crystal	space group	system	method	remark	result	measured
InGa₂AlO₆	R3	-	GGA-PBE	doubtful	directionally averaged hole effective mass (harmonic mean) 1.649 mₑ	-
SnSi3O8	P2/m	-	GGA-PBEsol	-	mean distance between the tin site and the 6 closest atoms 2.019 Å	-
1T-hafnium disulfide	P3̄m1	under biaxial strain of +1% in the (0001) plane	PET-OMat-S+D3(BJ) (machine-learned potential)	-	V/N 22 Å^3/atom	-
HgSiSb₂	R3m	-	r²SCAN	-	density of states within about 0.2 eV of the Fermi energy 0.319 states/eV per atom	-
ordered Ni₂Ge₀.₅Si₀.₅	P6̄m2	-	PW91	-	density of states within about 0.2 eV of the Fermi energy 0.601 states/eV per atom	-
molybdenum phosphide (MoP)	P6̄m2	under biaxial strain of +2.4% in the (0001) plane	GGA-PBE	-	lattice parameter a 3.317 Å; unit-cell parameter c 3.148 Å; theoretical density 7.024 g cm⁻³; nearest-neighbor distance averaged over all atoms 2.479 Å; distance from phosphorus to the closest atom in its first coordination shell 2.479 Å; longest center-to-vertex distance in the P coordination polyhedron 2.479 Å	unstrained MoP (P-6m2): density = 7.34 g/cm³; unstrained MoP (WC-type hexagonal, P-6m2): a = 3.226 Å (single crystal, 300 K, single-crystal X-ray diffraction)
ordered Si₀.₅Ge₀.₂₅Sn₀.₂₅	Cm	-2.4% uniaxial deformation along [100]	MACE-MPA-0 (machine-learned potential)	-	V/N 24 Å^3/atom	-
CaPt₅	P6/mmm	-	GGA-PBEsol	-	V/N 18 Å^3/atom	-